Calculated properties

Within r2SCAN, Li₂CN₂ (R3̄) (remark: without LO-TO splitting) is found to have a highest zone-center phonon frequency of 2127 cm⁻¹. Experimentally, Li2CN2 (I4/mmm) has a highest zone-centre phonon of 2035 cm⁻¹ (powder, diffuse-reflectance FTIR). Re₂BaO₈ (Fddd) was studied in r2SCAN (remark: without LO-TO splitting), where its highest zone-center phonon frequency equals 1010 cm⁻¹. Within r²SCANh, Zn4Te3S (Pmc21) (remark: without LO-TO splitting) is found to have a highest zone-center phonon frequency of 288 cm⁻¹. Within r²SCANh, Sb12SiO20 (I23) (remark: without LO-TO splitting) is found to have a highest zone-center phonon frequency of 850 cm⁻¹. Within r2SCAN, Si2O3 (P-62c) (remark: without LO-TO splitting) is found to have a highest zone-center phonon frequency of 1155 cm⁻¹. SrAl2O4 (C2) was studied in r2SCAN (remark: without LO-TO splitting), where its highest zone-center phonon frequency equals 923 cm⁻¹. Within r2SCAN, kappa-Ga2O3 (Pna21) (remark: without LO-TO splitting) is found to have a highest zone-center phonon frequency of 776 cm⁻¹. Experimentally, Ga2O3 (orthorhombic kappa (epsilon), Pna21) has a highest zone-centre phonon of 782.3 cm⁻¹ (film, 293 K, polarized micro-Raman). SiO2 (P-421m) was studied in r2SCAN (remark: without LO-TO splitting), where its highest zone-center phonon frequency equals 1257 cm⁻¹. Experimentally, SiO2 (P42/mnm) has a highest zone-centre phonon of 966.2 cm⁻¹ (Raman). W₃Lu₂O₁₂ (R3̄c) was studied in r2SCAN (remark: without LO-TO splitting), where its highest zone-center phonon frequency equals 1022 cm⁻¹. Within HSE06, In5Ta5O4(CN2)F20 (Cm) (remark: without LO-TO splitting) is found to have a highest zone-center phonon frequency of 2217 cm⁻¹. Within r²SCAN+U, MnLi₂F₄ (P4₁22) (remark: without LO-TO splitting) is found to have a highest zone-center phonon frequency of 526 cm⁻¹. BaZnBO₃F (P6̄) was studied in r2SCAN (remark: without LO-TO splitting), where its highest zone-center phonon frequency equals 1252 cm⁻¹. BeCsB₃O₆ (Pna2₁) was studied in r2SCAN (remark: without LO-TO splitting), where its highest zone-center phonon frequency equals 1564 cm⁻¹. Al₂Mg₃N₄ (P3̄m1) was studied in HSE06 (remark: without LO-TO splitting), where its highest zone-center phonon frequency equals 911 cm⁻¹. Within r²SCAN+rVV10, SnGe₇Te₈ (R3m) (remark: without LO-TO splitting) is found to have a highest zone-center phonon frequency of 181 cm⁻¹. MgSbSe₂Cl (P2₁/m) was studied in HSE06+D3 (remark: without LO-TO splitting), where its highest zone-center phonon frequency equals 324 cm⁻¹.